We ran HSE06 on Ca₂Bi₂TiTa₂O₁₂ (P1) and found that its calculated minimum vertical gap between the valence and conduction bands is 3.96 eV and its calculated E_gap with SO coupling is 3.86 eV. When Ca2FePdH6 (Fm-3m) is calculated with HSE06, the calculated minimum vertical gap between the valence and conduction bands is 2.22 eV. When Rb₂BaPdV₂O₈ (P1̄) is calculated with HSE06, the calculated minimum vertical gap between the valence and conduction bands is 3.65 eV and the calculated E_gap with SO coupling is 3.46 eV. We ran HSE06 on ordered Ga₀.₇₅Al₀.₂₅N (P4̄3m) and found that its calculated minimum vertical gap between the valence and conduction bands is 3.63 eV, its calculated E_gap with SO coupling is 3.63 eV, its crystal density is 5.45 g/cc and its E_hull (compound itself excluded from the hull) is 15 meV/atom. Measurements on Ga0.75Al0.25N (alloy, P63mc) find a band gap of 3.95 eV (film, 106 nm, 300 K, spectroscopic ellipsometry). When Ge3Si2O(PO4)6 (P-31c) is calculated with HSE06, the calculated minimum vertical gap between the valence and conduction bands is 6.59 eV, the crystal density is 3.10 g/cc and the E_hull (compound itself excluded from the hull) is -3 meV/atom. We ran HSE06 on RbAgCuTaTe₄ (Ama2) and found that its calculated minimum vertical gap between the valence and conduction bands is 1.80 eV and its calculated E_gap with SO coupling is 1.75 eV. When MgTeS3 (R3c) is calculated with HSE06, the calculated minimum vertical gap between the valence and conduction bands is 1.46 eV and the calculated E_gap with SO coupling is 1.18 eV. When MgZnNbO₂F₃ (Pmn2₁) is calculated with HSE06, the calculated minimum vertical gap between the valence and conduction bands is 2.42 eV. When InAlTe₃ (Cc) is calculated with r2SCANh, the calculated minimum vertical gap between the valence and conduction bands is 2.03 eV, the calculated E_gap with SO coupling is 1.75 eV, the crystal density is 5.02 g/cc and the E_hull (compound itself excluded from the hull) is 6 meV/atom. We ran r2SCAN+U on NiMnO2 (R-3m) and found that its calculated minimum vertical gap between the valence and conduction bands is 2.81 eV. When RuIr₂ZnGa₂SnGe (Pnn2) is calculated with HSE06, the calculated minimum vertical gap between the valence and conduction bands is 0.29 eV. We ran r2SCAN+rVV10 on ordered In₀.₇₅Al₀.₂₅N (Cm) and found that its calculated minimum vertical gap between the valence and conduction bands is 0.72 eV. When ordered Mg₀.₅Cd₀.₅O (R3̄m) is calculated with HSE06, the calculated minimum vertical gap between the valence and conduction bands is 3.42 eV. When TaW₂ReS₈ (Amm2) is calculated with HSE06+D3, the calculated minimum vertical gap between the valence and conduction bands is 2.22 eV, the calculated E_gap with SO coupling is 1.31 eV, the crystal density is 7.40 g/cc and the E_hull (compound itself excluded from the hull) is 21 meV/atom. When La2ScAlO6 (P21/c) is calculated with HSE06, the calculated minimum vertical gap between the valence and conduction bands is 6.07 eV, the calculated E_gap with SO coupling is 6.05 eV, the crystal density is 6.15 g/cc and the E_hull (compound itself excluded from the hull) is 20 meV/atom. We ran r2SCAN0 on sodium holmium fluoride (NaHoF₄) (C2/c) (remark: 4f levels left out) and found that its calculated minimum vertical gap between the valence and conduction bands is 10.78 eV. When RbMoBr₄ (P2₁/c) is calculated with HSE06, the calculated minimum vertical gap between the valence and conduction bands is 3.44 eV. When Mg₄B₆O₁₃ (I4̄3m) is calculated with HSE06, the calculated minimum vertical gap between the valence and conduction bands is 6.96 eV. When Sn₃S₄ (C2/m) is calculated with HSE06, the calculated minimum vertical gap between the valence and conduction bands is 0.74 eV. We ran HSE06 on BiSbTeSe2 (R3m) and found that its calculated minimum vertical gap between the valence and conduction bands is 1.18 eV. Experimentally, BiSbTeSe2 (alloy, R-3m) has a band gap of 0.16 eV (300 K, onset of infrared transmittance). When Al₂GeTe (I4̄2d) is calculated with HSE06+D3, the calculated minimum vertical gap between the valence and conduction bands is 1.56 eV and the crystal density is 4.10 g/cc. When WO2(SeO3) (P21/c) is calculated with HSE06, the calculated minimum vertical gap between the valence and conduction bands is 3.57 eV. When gallium monoxide (GaO) (Pbca) is calculated with HSE06, the calculated minimum vertical gap between the valence and conduction bands is 3.11 eV. When Ba₄YBi₂TaO₁₂ (P2/m) is calculated with HSE06, the calculated minimum vertical gap between the valence and conduction bands is 2.19 eV.